Calculations on sillenite Bi12O20Ti with BEEF-vdW yield an atomic volume of 17 Å3/atom. Experiment gives it a volume of 16.09 Å³/atom (293 K, diffraction).

Calculations on cubic pyrochlore Cd2O7Re2 with revPBE yield a ΔEf of -1.2 eV atom⁻¹.

Calculations on monoclinic lithium zirconate (space group C2/c) with optB88-vdW yield an atomic volume of 10 Å3/atom.

Calculations on tetragonal RhSn2 (space group I4/mcm) with RPBE yield a ΔEf of -0.3 eV atom⁻¹.

Calculations on cubic Fe2GaMn (space group Fm-3m) with DFT (PBEsol) yield a ΔEf of -0.1 eV atom⁻¹.

With MS2, we obtain for cubic cesium lead chloride an atomic volume of 36 Å3/atom. Measurements on it find a volume of 35.22 Å³/atom (diffraction).

With AM05, we obtain for inyoite (CaB3O3(OH)5·4H2O) (remark: it relaxed far from the starting structure) an atomic volume of 8 Å3/atom.

With HLE17, we obtain for chalcopyrite AgInSe2 (space group I-42d) (on the r2SCAN+rVV10 structure) a calculated band gap of 0.8 eV. In the lab, it shows a band gap of 1.24 eV (single crystal, 80 K, optical absorption edge).

Calculations on cubic thallium manganese chloride with r²SCAN+U+rVV10 yield an atomic volume of 25 Å3/atom.

With vdW-DF2, we obtain for antifluorite beryllium carbide an elastic constant C33 of 561 GPa, an elastic constant C44 of 184 GPa and an elastic constant C66 of 184 GPa.

Calculations on rock-salt europium selenide (space group Fm-3m) with revPBE yield a ΔEf of -2.0 eV atom⁻¹. Experiment gives it a formation enthalpy of -450.4 kJ/mol, or -2.334 eV/atom (298 K).

With revTPSS, we obtain for rock-salt magnesium sulfide (space group Fm-3m) an incompressibility of 77 GPa. Experiment gives it a bulk modulus of 78.9 GPa.